Computed values

* Hf2GeSiO8 (I-4): HSE06@PBE calculated widest gap near the Fermi level 6.571 eV, calculated gap between filled and empty levels 6.571 eV
* Pb6S5Se (P-3m1), (10-10) surface, 10.9 Å film: PET-OMat-S (machine-learned potential) surface energy 0.37 J/m²
* vacancy-ordered double perovskite rubidium hexaiodoplatinate: HSE06 calculated widest gap near the Fermi level 1.074 eV, calculated gap between filled and empty levels 1.074 eV [experimental value: optical gap = 1.33 eV (powder)]
* Co2InSb (C2/m, No. 12), (100) surface plane, 18.1 Å thick layer: PBE calculated band gap 0.00 eV
* PdInSn2 (P-3m1, No. 164): PET-OMat-S (machine-learned potential) energy of formation -0.26 eV per atom
* LaMnAs (P4/nmm, No. 129), (100) surface plane, 4.0 Å thick layer: r²SCAN+rVV10 largest spin moment on one atom 1.394 μB
* CdZn2Se3 (P3m1), (11-20) surface, 4.2 Å film: HSE06@PBE electron affinity 3.44 eV
* ordered CdS0.2Se0.4Te0.4 (R3m, No. 160): LDA calculated gap between filled and empty levels 0.000 eV
* MoSSe, neutral Mo antisite on the Se site in a sheet, 36-atom simulation cell: PBEsol height between the outermost atoms 3.502 Å, mean outward shift of the defect site's first shell of neighbours 0.019 Å, largest shift of a host atom 0.157 Å
* ScAgSn (P-62m, No. 189): PBEsol density of states within about 0.4 eV of the Fermi level 0.298 states/eV per atom
* Al3Ga3P2As3Sb (Cm): GFN1-xTB (tight binding) shear modulus (Hill average) 28.77 GPa, Young's modulus (Hill average) 75.06 GPa, highest zone-centre vibration of the computed cell 368.5 cm⁻¹, energy of mixing from Ga6P2As3Sb and Al6P2As3Sb in the Cm structure -32.99 meV/atom, Poisson's ratio (Hill average) 0.305, Vickers hardness (empirical estimate) 4.344 GPa
* ordered Ga0.75Al0.25As (Pmm2, No. 25), neutral As antisite on the Ga site (site 1 of 2), 32-atom simulation cell: PBEsol mean outward shift of the defect site's first shell of neighbours 0.122 Å, largest shift of a host atom 0.138 Å